Within r²SCAN, ordered Ca$_2$Ge$_{0.5}$Si$_{0.5}$ (space group P4/mmm) is found to have a density of 2.36 g cm⁻³, an energy relative to competing phases of -1 meV atom⁻¹ and a cohesion energy of 3.45 eV atom⁻¹.
Within G0W0 from r2SCAN, BeCdTe$_2$ (space group Pna2$_1$) (start: r²SCAN) is found to have a minimum direct band gap E$_g$ (G0W0 on r2SCAN) of 3.12 eV and an energy difference between the lowest direct and fundamental quasiparticle gaps (G₀W₀, r²SCAN starting point) of 0.00 eV.
Within r²SCAN, K3RhHfSb3F24 (space group Pmm2) is found to have a formation energy of -2.80 eV atom⁻¹.
Within the study of a defect (r2SCAN, against HSE06's band edges), Zr on Nb's site in KCu2NbS4 (space group Ama2) is found to have a mid-gap defect formation energy in the most favourable chemical-potential limit of 0.76 eV.
Within r²SCAN, Rh$_3$RuMg$_8$Ca$_3$(001) (space group I4/mmm) is found to have a γ$_{surf}$ of 1.03 J m-2.
Sn$_2$InLiSb$_4$ (space group I-42m) was studied in HSE, where its calculated band-gap energy equals 0.30 eV.
Hf$_4$C$_3$N (space group R-3m) was studied in r²SCAN, where its volume equals 12.3 Å^3/atom.
Within r²SCAN, NdAsO$_3$ (space group Pnma) (remark: 4f moments left out) is found to have a net magnetization of 0.00 μB per atom.
Ga3AlO6 (space group P21/m) was studied in HSE, where its net magnetization equals 0.00 μB per atom.
Within r²SCAN, ScNdCs$_2$Te$_4$ (space group Pmma) is found to have a shear modulus μ of 17 GPa and an elastic modulus of 42 GPa.
Within r²SCAN, ordered K$_{1.2}$Li$_{0.8}$BaMgH$_6$ (space group R3m) is found to have a net magnetization of 0.00 μB per atom.
Within r²SCAN, the (0001) surface of WReBe4 (space group P63mc) is found to have a γ$_{surf}$ of 3.12 J m-2.
Mg$_{16}$Ge$_{16}$Sb$_{31}$H (space group P2) was studied in HSEsol, where its net magnetization equals 0.00 μB per atom.
Within r²SCAN, W2B3 (space group P-3m1) is found to have a shear modulus μ of 229 GPa and an elastic modulus of 552 GPa.
Within r²SCAN, HfCuKS$_3$ (space group P2$_1$/m) is found to have a net magnetization of 0.00 μB per atom.
RuNdSi$_2$ (space group P2$_1$/m) was studied in r²SCAN, where its K$_0$ equals 133 GPa.
As measured, V2MnO6 (C2/m) has a volume of 11.39 Å³/atom (diffraction). brannerite-type V$_2$MnO$_6$ was studied in r2SCAN+U, where its volume equals 11.3 Å^3/atom.
alpha-TiO (space group C2/m) was studied in r²SCAN (remark: the magnetic order is undecided), where its net magnetization equals 0.00 μB per atom.
Within HSE, RuMg$_2$H$_6$ (space group Fm-3m) is found to have a calculated band-gap energy of 4.54 eV.
ZrCaLi$_2$F$_8$ (space group I-4m2) was studied in HSE, where its volume equals 12.7 Å^3/atom.
Within r²SCAN, CrB-type MnB(130) is found to have a γ$_{surf}$ of 3.01 J m-2.
Within r²SCAN, Ta6IrGa3 (space group Amm2) is found to have a density of 14.77 g cm⁻³, an energy relative to competing phases of 136 meV atom⁻¹, a cohesion energy of 6.64 eV atom⁻¹ and an electronic density of states at the Fermi level N(E$_F$) of 0.56 per eV per atom.
Within r2SCAN+rVV10, Sr$_3$Tl$_2$O$_4$ (space group P-3m1) is found to have a K$_0$ of 52 GPa.
Pd$_2$NiZr (space group P6$_3$/mmc) was studied in r²SCAN, where its density equals 10.03 g cm⁻³, its energy relative to competing phases equals 44 meV atom⁻¹, its cohesion energy equals 5.30 eV atom⁻¹ and its electronic density of states at the Fermi level N(E$_F$) equals 0.36 per eV per atom.